[PBEsol] GaScN2 (P4/mmm, tetragonal): bulk modulus = 211 GPa
[LDA] Tl2SnTe3 (C2/m), +2.4% biaxial strain in the (001) plane: energy relative to the unstrained cell = 5.835 meV/atom, mean in-plane stress, positive in tension = 1.133 GPa
[vdW-DF-cx] ZrPCl (P-4m2, tetragonal): lowest optical phonon at the zone centre (negative if imaginary) = -62.31 cm⁻¹
[PBE+D4] Zn4SbB3O10 (Cm, monoclinic): mean electron mass = 0.94 m_e
[PBE] iridium ditelluride (IrTe2) (Pa-3, cubic), uniaxially strained by -1.5% along [111]: volume = 23.2 Å³/atom; vs lab value: unstrained IrTe2 (C2): volume 23.77 Å³/atom (100 K, diffraction)
[revPBE] WMo7N8 (Cm), at 3 GPa: volume = 10.2 Å³/atom
[Vashishta (force field)] 24R-silicon carbide, -1.5% (0001) biaxial strain: energy relative to the unstrained cell = 6.872 meV/atom, mean in-plane stress, positive in tension = -7.307 GPa
[r²SCAN] TaNbC (P3m1), +1.5% biaxial strain in the (0001) plane: density of states within about 0.2 eV of the Fermi level = 0.269 states/eV per atom